LDA gives GaInAsSb (space group Pmm2) a mean atomic volume of 28.0 A^3/atom.
HSE06 gives ScZrRuCo intermetallic (space group No. 99) an elastic-constant Debye temperature TD of 430.2 K.
HSE06 predicts that Ga2NAs (space group No. 115) (+1.5% shear, axes [110] and [001]) has a calculated Eg (direct) of 0.569 eV, a total energy per atom referenced to zero strain of 0.912 meV/atom and a shear stress of 1.192 GPa.
r2SCAN predicts that Ga2Al2N3Sb (space group No. 35) has an E_f of -0.34 eV atom⁻¹.
r2SCAN+SOC gives the barium magnesium lead silicide BaMg4Pb2Si (space group No. 123) an E_f of -0.36 eV atom⁻¹.
TM gives TiTa2W3 intermetallic (space group No. 38) (remark: doubtful: it includes the strain energy of another functional's geometry) an E_f of -0.04 eV atom⁻¹.
r2SCAN predicts that La2RhNi2 intermetallic (space group No. 71) has a crystal density of 8.465 g/cc, a mean nearest-neighbor separation of 2.640 Å, a cell length a of 4.659 Å, a b lattice parameter of 4.922 Å, a lattice constant c of 8.523 Å and an average distance from the Rh site to its 4 nearest neighbors of 2.624 Å.
GFN1-xTB (tight binding) predicts that β-Si3N4 (+1.12% shear, axes [0001] and [1-100]) has a calculated Eg (direct) of 5.203 eV. In the lab, unstrained Si3N4 (cubic spinel, Fd-3m) shows a band gap of 4.8 eV (powder, soft X-ray absorption and emission spectroscopy).